| Compound | Space group | System | Method | Result | expt. |
|---|---|---|---|---|---|
| Sn2Ta2O9 | P2/m | - | r2SCAN | bulk modulus K 189 GPa | - |
| orthorhombic ReO₂ | - | - | LDA | total magnetic moment per atom 0.00 Bohr magnetons per atom | - |
| rhombohedral LaAuO | R3̄m | - | optB86b-vdW | total magnetic moment per atom 0.00 Bohr magnetons per atom | - |
| monoclinic Cu₂CdP₈ | P2₁/c | temperature: 300, bands: hse06, carriers: holes, doping: 19 | strained cells' levels (r2SCAN, without spin-orbit coupling) | deformation potential E_def of the valence band 1.8 eV | - |
| trigonal Y₃Th₆N₈ | P3̄1m | (21̄1̄2) face | r2SCAN | work function Φ 2.10 eV | - |
| trigonal TaMoCN | P3m1 | (101̄3) face | r2SCAN | surface energy per unit area 3.09 J m-2 | - |
| Pa2Si2O9 | Pmmn | - | r2SCAN | elastic shear modulus 54 GPa; E-modulus 139 GPa | - |
| orthorhombic InGa₂N₃ | Cmc2₁ | - | r2SCAN+rVV10 | formation enthalpy -0.49 eV/atom | - |
| orthorhombic NaNbO₃ | Cmc2₁ | - | r2SCANh | volume 11.8 Å3/atom | NaNbO3 (Pbcm): volume 11.88 Å³/atom (diffraction) |
| cubic Ba₂HfNbO₆ | Fm3̄m | - | r2SCAN+rVV10 | current spin polarization P (majority minus minority) 0.00 %; √⟨v_F²⟩ 5.07 10⁵ m/s; ħω_p (minimum over directions) 3.38 eV; ρλ product 21.8 10⁻¹⁶ Ω m²; ρλ along the best axis 21.8 10⁻¹⁶ Ω m²; ρ_0λ along the worst transport axis 21.8 10⁻¹⁶ Ω m² | - |
| rhombohedral Ti₆Fe₁₅Si₇ | R3̄ | - | r2SCAN | elastic shear modulus 157 GPa; E-modulus 389 GPa | - |
| tetragonal Mg₃Ga₉O₁₆ | P4̄m2 | - | r2SCAN, from the optical spectrum | free-carrier plasma energy 2.02 eV | - |